We ran DFT (PBE) on HfZrN₂ in P6̄m2, no. 187 (+3.6% uniaxial strain along [0001], other dimensions held) and found that its density of states within about 0.2 eV of the Fermi energy is 0.329 states/eV per atom, its strain energy is 24.08 meV/atom and its tension-positive uniaxial stress is 17.55 GPa.

We ran HSE03 on GaAl₂B₃N₆ in P3m1, no. 156 and found that its computed energy gap is 4.7 eV.

We ran HSE06@PBE on tetragonal PbO (-0.5% biaxial strain in the (001) plane) and found that its computed energy gap is 1.9 eV. In experiments on unstrained PbO (tetragonal, P4/nmm), the band gap is 1.9 eV (indirect).

When ScInN₂ in P3m1, no. 156 is calculated with PET-MAD-S 1.6 (machine-learned potential), the bulk modulus K is 132 GPa.

We ran DFT-LDA on Cs₅Cd₂As₃ in I4/mmm, no. 139 and found that its atomic volume is 33 Å³/atom.

When InAl₅As₆ in Pmm2, no. 25 is calculated with DFT (PBEsol), the lattice parameter along the a axis is 4.060 Å, the unit-cell parameter b is 12.19 Å, the c-axis lattice parameter is 5.728 Å, the ρ is 4.095 g/cm^3 and the ⟨d_NN⟩ is 2.467 Å.

When K2PdC2 in P-3m1 is calculated with DFT (PBEsol), the minimum optical phonon frequency ω_min at the Γ point (imaginary modes negative) is 52.66 cm-1.

When NbTi₂Al₆ in C222, no. 21 is calculated with PET-OMat-S (machine-learned potential), the ΔE_f is -0.2 eV per atom.

We ran AM05 on TaRuCN in R3m, no. 160 (remark: doubtful: the gap is so narrow that the bands may be inverted) and found that its m_h* (harmonic average over directions) is 0.071 m0.

We ran DFT (PBE) on Hf₄CNS₂ in P3̄1m, no. 162 and found that its total energy with respect to the P3̄m1-ordered phase is -14.76 meV/atom.

When K₂SnCl₆ in P2₁/c, no. 14 is calculated with r2SCAN meta-GGA, the m_e* is 0.77 m0.

When MnFeNi2 in Pmmm (+2.4% shear strain between [010] and [001]) is calculated with MEAM (force field) (remark: not the ground state), the strain energy is 1.630 meV/atom and the shear component of the stress tensor is 1.875 GPa.

When VCo₂Al in Fm3̄m, no. 225 is calculated with DFT (PBEsol), the ρ is 7.077 g/cm^3, the ⟨d_NN⟩ is 2.462 Å, the lattice parameter along the a axis is 5.685 Å and the mean Co-site bond distance (CN = 8) is 2.462 Å. When it is measured, a = 5.77 Å.

When Ge₃SiO₈ in R3̄, no. 148 (-1.6% uniaxial strain along [1-100]) is calculated with DFT (PBEsol), the c-axis lattice parameter is 8.200 Å, the ρ is 6.209 g/cm^3, the ⟨d_NN⟩ is 1.842 Å, the minimum distance from Ge to its nearest neighbors is 1.868 Å, the longest center-to-vertex distance in the Ge coordination polyhedron is 1.961 Å and the avg. transverse strain ε_T is 0.405 %.

When wurtzite ZnTe in P63mc is calculated with CHGNet 0.3.0 (machine-learned potential), the stiffness matrix element C44 is 1.13 GPa, the polycrystalline Poisson's ratio ν (Hill average) is 0.470, the longitudinal wave velocity of the polycrystalline aggregate is 3.369 km s⁻¹, the S-wave velocity of the polycrystalline material is 0.796 km s⁻¹ and the Debye temperature from elastic constants is 87.49 K. When ZnTe (F-43m) is measured, the Poisson's ratio is 0.31, the longitudinal speed of sound is 3.8 km/s (298 K) and the Debye temperature is 225 K (from low-temperature elastic constants, on a single crystal).

We ran DFT (PBE) on SnPbZr2O6 in Pmm2 and found that its m_e* is 0.36 m0.

We ran DFT (PBE) on a sheet of W3Se5S and found that its computed lowest direct bandgap is 1.602 eV.

We ran PET-MAD-S 1.6 (machine-learned potential) on ScIn₂BN₄ in Pm, no. 6 and found that its minimum optical phonon frequency ω_min at the Γ point (imaginary modes negative) is -547.9 cm-1.

When SnSi₃ in P3m1, no. 156 is calculated with GFN1-xTB (tight binding), the atomic volume is 24 Å³/atom.

When NbP in Fm3̄m, no. 225 is calculated with SevenNet-l3i5 (machine-learned potential), the isotropic shear modulus μ (Hill approximation) is 38.05 GPa, the Young's modulus E in the Hill approximation is 105.3 GPa, the ΔE relative to I41md is 272.3 meV/atom and the polycrystalline Poisson's ratio ν (Hill average) is 0.384.

We ran DFT (PBEsol) on Sr2Sc2CAs2 in P-6m2 (remark: doubtful) and found that its density of states within about 0.2 eV of the Fermi energy is 0.209 states/eV per atom.

When CdB₄Ge in Pmmm, no. 47 (on the lattice of CdB4Si) is calculated with r2SCAN meta-GGA, the density of states within about 0.2 eV of the Fermi energy is 0.186 states/eV per atom.

We ran HSE06@PBE on Mg₂STe in P4/mmm, no. 123 (at 2 GPa) and found that its computed lowest direct bandgap is 2.091 eV.

When cubic Y₂O₃ (-3% biaxial strain in the (001) plane, other dimensions held) is calculated with DFT (PBEsol), the computed lowest direct bandgap is 4.358 eV. When unstrained Y2O3 (cubic, Ia-3) is measured, the band gap is 5.6 eV.